compound  symmetry  system  theory  remark  cell volume per atom [Å3/atom]  experiment
indium orthoniobate (InNbO₄)  Cmmm  at a pressure of 15 GPa  CHGNet 0.3.0 (machine-learned potential)  -  11.9  InNbO4 (P2/c) at ambient pressure: volume 11.96 Å³/atom (diffraction)
NbNi3  I4/mmm  at 6 GPa  PBE  -  12.1  NbNi3 (I4/mmm) at ambient pressure: volume 12.14 Å³/atom (diffraction)
Ni₃PtSi₄  Pm  under biaxial strain of -1.2% in the (010) plane  GFN1-xTB (tight binding)  doubtful: it relaxed to a cell whose proportions differ from the given one's by over 8%  14.4  -
TeSe  P1  ordered P1 structure with 33% unlike-atom pairs  PBEsol  -  27.9  -
Ga₂In₂SSe₃  P3m1  at a pressure of 0.5 GPa  PET-MAD-S 1.6+D3(BJ) (machine-learned potential)  -  25.6  -
cubic perovskite calcium tin oxide  Pm-3m  at a pressure of 4 GPa  vdW-DF  -  13.7  CaSnO3 (Pm-3m) at ambient pressure: volume 10.97 Å³/atom (diffraction)
Zr₂NbHfO₈  I-42m  -  MACE-MPA-0 (machine-learned potential)  -  11.5  -
In₂BAs₃  P3m1  under biaxial strain of +3% in the (0001) plane  PBE  -  25.4  -
Ta2Nb3N5  R-3m  -  r2SCAN  -  10.7  -
FeTiBi₂O₆  Amm2  -  MACE-MPA-0 (machine-learned potential)  doubtful: it relaxed to a cell whose proportions differ from the given one's by over 8%  16.0  -
Pt₃Co₃FeMn  Pmmm  -  LDA  -  12.1  -
antifluorite dimagnesium germanide  -  -  PBE  -  22.1  -